Computed values

Nb2Ni [I4/mcm] / PET-OMat-S (machine-learned potential) (remark: without LO-TO splitting) / highest zone-center phonon frequency 319 cm-1
MgCd₂Se₃ [Cc, No. 9] / PBEsol / volume 27.4 Å³/atom
TiAuAl [I4mm, No. 107] / PET-OMAD-S (machine-learned potential) / shear modulus (Hill average) 51.27 GPa / Young's modulus (Hill average) 135.9 GPa / elastic constant C11 175.0 GPa / elastic constant C12 87.60 GPa / elastic constant C13 118.1 GPa / elastic constant C33 171.4 GPa
MgLu₂HfO₆ [R3̄, No. 148] / HSE06 / volume 12.5 Å³/atom
GeSiC [Imm2, No. 44], +3% uniaxial strain along [100], other dimensions held / GFN1-xTB (tight binding) / lowest optical phonon at the zone centre (negative if imaginary) 101.8 cm⁻¹
tetragonal zircon BiVO4 [I41/amd], +0.75% biaxial strain in the (001) plane / vdW-DF-cx (remark: without LO-TO splitting) / highest zone-center phonon frequency 852 cm-1; vs experiment: unstrained BiVO4 (I41/amd): highest zone-centre phonon = 858 cm⁻¹ (Raman)
LiYAuIn [F-43m] / PET-OMat-S (machine-learned potential) / formation energy -0.66 eV/atom
BaMgPt2Zn [I-4m2] / PBEsol / volume 21.1 Å³/atom